Calculations on AlN (aluminium nitride) with GGA-PBE (remark: without LO-TO splitting) yield a highest optical phonon frequency at Γ of 708 cm-1. Experimentally, AlN (F-43m) has a highest zone-centre phonon of 646 cm⁻¹ (film, infrared spectroscopic ellipsometry).

With DFT-LDA, we obtain for orthorhombic ordered Cd0.5Hg0.5S0.5Te0.5 (Pmm2) (remark: without LO-TO splitting) a highest optical phonon frequency at Γ of 247 cm-1.

With PET-MAD-S 1.6 (machine-learned potential), we obtain for tetragonal ordered Sc0.5In0.5N (P4/mmm) (uniaxial strain ε = +1% along [110]) (remark: without LO-TO splitting) a highest optical phonon frequency at Γ of 523 cm-1.

Calculations on trigonal ZrSi3O8 (P3) with GGA-PBE (remark: without LO-TO splitting) yield a highest optical phonon frequency at Γ of 1190 cm-1.

With r²SCAN, we obtain for rhombohedral Ti2AlCuO6 (R3) (-0.75% isotropic strain within the (0001) plane) (remark: without LO-TO splitting) a highest optical phonon frequency at Γ of 738 cm-1.

With EAM (force field), we obtain for orthorhombic Cu2NiFe2 (Immm) (remark: without LO-TO splitting) a highest optical phonon frequency at Γ of 273 cm-1.

Calculations on cubic Ge3C5 (P-43m) with GGA-PBE (remark: without LO-TO splitting) yield a highest optical phonon frequency at Γ of 811 cm-1.

Calculations on rock-salt zirconium(III) nitride (Fm-3m) (+2.4% (001) biaxial strain, out-of-plane dimension fixed) with GGA-PBEsol (remark: without LO-TO splitting) yield a highest optical phonon frequency at Γ of 493 cm-1.

With GGA-PBEsol, we obtain for LiSrZrNbO6 (F-43m) (remark: without LO-TO splitting) a highest optical phonon frequency at Γ of 900 cm-1.

Calculations on trigonal Ta4CN (P-3) with PET-MAD-S 1.6 (machine-learned potential) (remark: without LO-TO splitting) yield a highest optical phonon frequency at Γ of 678 cm-1.

Calculations on rock-salt scandium(III) nitride (Fm-3m) with r²SCAN (remark: without LO-TO splitting) yield a highest optical phonon frequency at Γ of 306 cm-1. In the lab, ScN (Fm-3m) shows a highest zone-centre phonon of 340.7 cm⁻¹ (film, spectroscopic ellipsometry).

With GGA-PBE, we obtain for 14H-carborundum (remark: without LO-TO splitting) a highest optical phonon frequency at Γ of 922 cm-1. Experimentally, SiC (3-layer polytype, F-43m) has a highest zone-centre phonon of 795 cm⁻¹ (Raman).